First-principles data

Crystal, Space group, Case, Theory, Remark, Result, observed
NaZrNSe, #59, -, "r2SCAN, of the electrons alone", -, refractive index 2.533; birefringence 0.505, -
Mg2Pd2Sn, #166, -, "r2SCAN, from the Fermi surface", -, mean plasma frequency 6.76 eV, -
AgGaTeSe, #9, -, a fit to the RPA's screening (on r2SCAN's bands), -, inverse range of the screening 1.18 Å⁻¹, -
β-copper(I) thiocyanate, #186, -, r2SCAN+rVV10, without LO-TO splitting, highest zone-center phonon 2204 cm⁻¹, "CuSCN (3-layer polytype, R3m): highest zone-centre phonon 2173 cm⁻¹ (powder, Raman)"
sodium beryllium phosphate (NaBePO4), #14, -, r2SCAN+rVV10, -, formation energy -2.68 eV per atom, -
Mg4Cd2In2Te, #139, -, "r2SCAN, for the best-conducting or the mean polarisation", -, energy of the lowest plasmon for the best-conducting or the mean polarisation 11.79 eV, -
lead iodide (PbI2), #137, -, r2SCAN+rVV10, -, density 6.17 g/cm³; energy above competing phases 104 meV/atom; cohesive energy 2.63 eV/atom, "PbI2 (P-3m1): cohesive energy 139.7 kcal/mol; PbI2 (hexagonal, layered, P-3m1): density 6.2 g/cm³"
ordered Cs0.5Rb0.5Cl, #225, -, the Bethe-Salpeter equation (on r2SCAN's bands), -, binding energy of the lowest singlet exciton by the Bethe-Salpeter equation 0.819 eV; height of the first bright exciton above the lowest singlet 0.000 meV; separation of the lowest singlet from the first that isn't dark 0.000 meV; total oscillator strength of the first bright exciton 15.37 per nm³; best-polarised oscillator strength of the first bright exciton 15.4 per nm³, -
strontium metaniobate (SrNb2O6), #147, -, HSE, -, "electronic permittivity 3.72; lowest optical vibration at Γ 119 cm⁻¹; highest vibration at Γ, with the longitudinal shift 818 cm⁻¹", -
LiTa2S4, P-3m1, -, isotropic Eliashberg theory in r2SCAN, -, superconducting temperature by isotropic Eliashberg theory in r2SCAN 3.6 K, -
InBr, Cmcm, -, r2SCAN+rVV10, -, electron effective mass 0.24 electron masses, -
sodium hydroxide (NaOH), #4, -, r²SCAN, -, volume 9.8 Å³ per atom, NaOH (P21/m): volume 10.98 Å³/atom (diffraction)
CaBeC, #129, -, r2SCAN+rVV10, -, formation energy -0.12 eV per atom, -
KLa2PaO6, #164, temperature: 300, r²SCAN, -, "lattice thermal conductivity in its best direction at 300 K by the Boltzmann equation in r2SCAN 6.09 W/(m K); lattice thermal conductivity in r2SCAN at 300 K in the worst direction 1.89 W/(m K); ratio of the lattice thermal conductivity in r2SCAN at 300 K in the best direction to that in the worst 3.2; mean lattice thermal conductivity with one isotope of each element at 300 K by the Boltzmann equation in r2SCAN 4.70 W/(m K); mean width of the phonons, as a share of their frequency, in r2SCAN at 300 K 2.7 %; share of the lattice thermal conductivity that is tunnelling between modes at 300 K by the Boltzmann equation in r2SCAN 8 %", -
HfAs, #194, -, r2SCAN+rVV10, -, formation energy -1.13 eV per atom, -
CeThN2Te, #107, -, r²SCAN, -, magnetic moment 0.00 μB per atom, -
ordered GeSe0.5S0.5, #26, -, "a calculation of effective masses (r2SCAN on HSE06's structure, without spin-orbit coupling)", -, distance from the holes' edge to the other spin's 0.00 eV; mean mass of the heavier carrier in r2SCAN 1.06 mₑ, -
MgGe2Se2, #164, start: r²SCAN, G0W0@r2SCAN, -, least direct gap by G0W0 from r2SCAN 0.70 eV; excess of the least direct gap over the band gap by G0W0 from r2SCAN 0.00 eV, -
LaScSi, #139, -, r2SCAN+rVV10, -, largest atomic moment 0.25 μB; magnetisation 0.15 T; size of the spin polarisation at Fermi level 60 %; lead of parallel spins over the best other order 35 meV per magnetic atom, -
lead fluoroiodide (PbIF), #129, -, r²SCAN, -, electronic permittivity 5.47, -
sodium tantalate (NaTaO3), #161, -, "r2SCAN, of the electrons alone, at long wavelengths", -, refractive index 2.146; birefringence 0.005, -
Ra2ZrTe4, #139, -, r2SCAN+rVV10, -, magnetic moment 0.00 μB per atom, -
monoclinic strontium aluminate, -, -, "r2SCAN, of the electrons alone, at long wavelengths", -, refractive index 1.660; birefringence 0.010, "refractive index 1.649 (at 589 nm, least principal value)"
lead hafnate (PbHfO3), #161, -, DD-r2SCANH with spin-orbit coupling, -, computed band gap 4.34 eV, "PbHfO3 (perovskite, Pbam): band gap 3.4 eV (optical measurement)"